Computed values

Crystal	Space group	Case	Functional	Remark	Result	experiment
rhombohedral magnesium germanium nitride	R3m	-	GGA-PBE	-	average volume per atom 12 Å^3/atom	-
tetragonal Ga2InAs2Sb	I-4m2	-	GGA-PBEsol	-	ΔHf -0.2 eV/atom	-
tetragonal TaRhCoAl	P4mm	-	MACE-MPA-0 (machine-learned potential)	without LO-TO splitting	highest optical phonon frequency at Γ 307 cm^-1	-
bulk Janus 2H-MoSSe	-	(0001) plane strained biaxially by +1%	rev-vdW-DF2	-	unit-cell edge length a 3.266 Å; unit-cell parameter c 12.59 Å; mass per unit volume 5.911 g/cc; mean NN distance 2.463 Å; shortest Se–neighbor distance in the first coordination shell 2.541 Å; longest Se–neighbour distance in the first coordination sphere 2.541 Å	-
cubic PbGe	F-43m	-	GGA-PBEsol	-	bulk modulus K 42 GPa	-
tetragonal TiCu2Al	P4mm	-	WC	-	average volume per atom 14 Å^3/atom	TiCu2Al (Fm-3m): volume = 13.66 Å³/atom (diffraction)
silver subfluoride (Ag2F)	-	-	GGA-PBEsol	-	bulk modulus K 106 GPa	-
Mg2GeO4	Fd-3m	+1.5% biaxial strain in the (001) plane	GGA-PBEsol	-	average volume per atom 10 Å^3/atom	unstrained Mg2GeO4 (Fd-3m): volume = 10.01 Å³/atom (diffraction)
dolomite CaMgC2O6	R-3	-	PET-MAD-S 1.6 (machine-learned potential)	-	lattice thermal conductivity at 300 K, averaged over x, y and z 7.016 W/mK; in-plane (⊥ c) lattice thermal conductivity at 300 K 7.385 W/mK; lattice thermal conductivity in the c direction at 300 K 6.279 W/mK; average lattice thermal conductivity of the isotopically pure crystal at 300 K 7.063 W/mK	thermal conductivity = 5.5 W/(m K) (dolomite, polycrystal, 298 K), thermal conductivity = 4.7 W/(m K) (dolomite, single crystal, in the basal plane, 298 K), thermal conductivity = 4.3 W/(m K) (dolomite, single crystal, along c, 298 K)
tetragonal Hf4Si3GeS4	I-42m	-	PET-OMAD-S (machine-learned potential)	-	transverse sound velocity vt of the polycrystalline aggregate 3.165 km s⁻¹; Debye characteristic temperature from elastic data 411.7 K	-
cubic VWSi	F-43m	-	PET-OMat-S (machine-learned potential)	without LO-TO splitting	highest optical phonon frequency at Γ 252 cm^-1	-
orthorhombic WVC2	Pmm2	-	r²SCAN	-	Poisson's ratio (Voigt–Reuss–Hill average) 0.258; aggregate compressional wave velocity VP 7.408 km s⁻¹; transverse sound velocity vt of the polycrystalline aggregate 4.234 km s⁻¹; Debye characteristic temperature from elastic data 653.5 K	-